DFT results

At the r²SCAN level, CoGe (cobalt monogermanide) [P6_3/mcm] shows an atomic volume of 13.5 Å3/atom.

According to GGA-PBEsol, half-Heusler ScPtSb [F-43m] has an atomic volume of 20.9 Å3/atom.

According to PBE0, O2F2 (fluorine peroxide) [C2] has an atomic volume of 20.2 Å3/atom.

According to r²SCAN, D03 FeCo3 has an atomic volume of 11.2 Å3/atom.

At the r²SCAN level, GdFe3Al2 [P6/mmm] shows an atomic volume of 15.8 Å3/atom.

At the r²SCAN level, Ti6Ge2N9 [R-3m] shows an atomic volume of 10.3 Å3/atom.

At the HSEsol level, LiCaBr3Cl2 [P21] shows an atomic volume of 29.3 Å3/atom.

At the HSE06 level, AlBN2 [I-42d] shows an atomic volume of 7.9 Å3/atom.

According to GGA-PBEsol, LiMgAu2Sn2 [P-4m2] has an atomic volume of 21.5 Å3/atom.

According to rev-vdW-DF2, TiSeS2 [P21/m] has an atomic volume of 19.2 Å3/atom.

At the r²SCAN level, Al17P6 [P-4m2] shows an atomic volume of 18.9 Å3/atom.

According to HSE06, rhombohedral lanthanum iron oxide has an atomic volume of 12.1 Å3/atom. In the lab, LaFeO3 (Pnma) shows a volume of 12.14 Å³/atom (275 K, diffraction).

At the r²SCAN level, CaSi7As2 [P-4m2] shows an atomic volume of 21.1 Å3/atom.

According to r²SCAN, Al3BC [P3m1] has an atomic volume of 12.3 Å3/atom.

At the r²SCAN level, TaTcSi [P-62m] shows an atomic volume of 14.6 Å3/atom.

According to r²SCAN, Hf2Nb2C3 [C2/m] has an atomic volume of 13.4 Å3/atom.